CaO4S [I4_1/a] by DFT-r2SCAN => V/N 11 Å^3/atom [expt.: CaO4S (Cmcm): volume = 12.72 Å³/atom (diffraction)]
barium gallium oxide (Ba3Ga4O9) [P-1] by DFT-r2SCAN => V/N 17 Å^3/atom
fluorite-type Cl2Sr by r2SCAN+rVV10 => V/N 28 Å^3/atom [expt.: volume = 28.30 Å³/atom (diffraction)]
barium cobalt oxide (Ba2CoO4) [Pnma] by DFT-r2SCAN => V/N 17 Å^3/atom [expt.: volume = 16.52 Å³/atom (diffraction)]
cubic K2O3Sn2 by DFT-r2SCAN => V/N 21 Å^3/atom [expt.: K2O3Sn2 (R-3m): volume = 21.28 Å³/atom (diffraction)]
GdTaC2 [R-3m] by DFT-r2SCAN => V/N 13 Å^3/atom
MnCo3Ge2 [P-3m1] by DFT-r2SCAN => V/N 12 Å^3/atom
LaSnBi intermetallic [Cmcm] by rev-vdW-DF2 => V/N 31 Å^3/atom
Fe2MgO9P2 [Pnma] by r2SCAN+U => V/N 11 Å^3/atom
B2 TiCo [Pm-3m] by OFR2 => V/N 13 Å^3/atom
Hf6Fe16Si7 [Fm-3m] by DFT-r2SCAN => V/N 13 Å^3/atom
potassium sodium zinc phosphide (K2Na2ZnP2) [R-3m] by DFT-r2SCAN => V/N 30 Å^3/atom